Lattice constant a: theory against experiment

Cr3Si-type Mo3Os. Calculations give 4.985 Å with GGA-PBE, 4.942 Å with GGA-PBEsol and 4.974 Å with r²SCAN. Experiment gives 4.969 Å (A15), 4.968 Å and 4.97 Å (A15).

Ti5Ga4 (P63/mcm). Calculations give 7.778 Å with GGA-PBEsol and 7.823 Å with r²SCAN. In the lab it is 7.861 Å (Ti5Ga4 type).

K3B2Nb3O12 (P31m). Calculations give 8.807 Å with r²SCAN and 8.805 Å with GGA-PBEsol. Measurements give 8.753 Å (diffraction).

HoBi (Fm-3m). Calculations give 6.28 Å with GGA-PBEsol. Measurements give 6.225 Å (powder X-ray diffraction at room temperature) and 6.21 Å (single crystal, 6 K, low-temperature single-crystal X-ray diffraction).

cuprite (Cu2O). Calculations give 4.226 Å with GGA-PBEsol, 4.308 Å with GGA-PBE and 4.256 Å with r²SCAN. Experiment gives 4.27 Å (cubic, 300 K).

anti-ThCr2Si2-type Dy2BiO2. Calculations give 3.839 Å with GGA-PBEsol. In the lab it is 3.882 Å (ThCr2Si2 type, polycrystal, nominal O amount 1.4, powder XRD Rietveld).

Mn5Ge3 (P63/mcm). Calculations give 7.139 Å with GGA-PBE. In the lab it is 7.184 Å (hexagonal) and 7.197 Å (D8_8).

YbNiAl (P-62m). Calculations give 6.796 Å with r²SCAN. Experiment gives 6.961 Å (hexagonal ZrNiAl type, 300 K, powder XRD).

InMg (P4/mmm). Calculations give 3.204 Å with GGA-PBEsol, 3.229 Å with r²SCAN and 3.259 Å with GGA-PBE. Experiment gives 3.24 Å (β'', L10, approximate composition, stable below about 300 C), 3.239 Å (diffraction), 4.58 Å (L1_0, face-centred tetragonal cell) and 3.25 Å (NaBi type).

cubic perovskite CdTiO3 (Pm-3m). Calculations give 3.851 Å with r²SCAN, 3.885 Å with GGA-PBE and 3.84 Å with GGA-PBEsol. Experiment gives 3.75 Å (diffraction).

WC-type RuB. Calculations give 2.857 Å with r²SCAN. In the lab it is 2.852 Å (WC type) and 2.851 Å (experimental value quoted from the source's ref. 10).

Be2Y2SiO7 (P-421m). Calculations give 7.285 Å with r²SCAN and 7.273 Å with HSE. In the lab it is 7.283 Å (X-ray diffraction) and 7.281 Å (diffraction).

YbAl2Si2 (P-3m1). Calculations give 4.137 Å with r²SCAN. Measurements give 4.156 Å (powder, X-ray diffraction) and 4.144 Å (295 K, powder X-ray diffraction).

Ba2VSi2O8 (P4bm). Calculations give 8.592 Å with PBE+U. In the lab it is 8.483 Å (diffraction).

Ba2Hg (I4/mmm). Calculations give 4.22 Å with r²SCAN. Experiment gives 4.2 Å (diffraction).

NaAlSe2 (I4/mcm). Calculations give 7.54 Å with GGA-PBEsol, 7.643 Å with HSE and 7.638 Å with r²SCAN. In the lab it is 7.76 Å (diffraction cell quoted from ICSD 44704).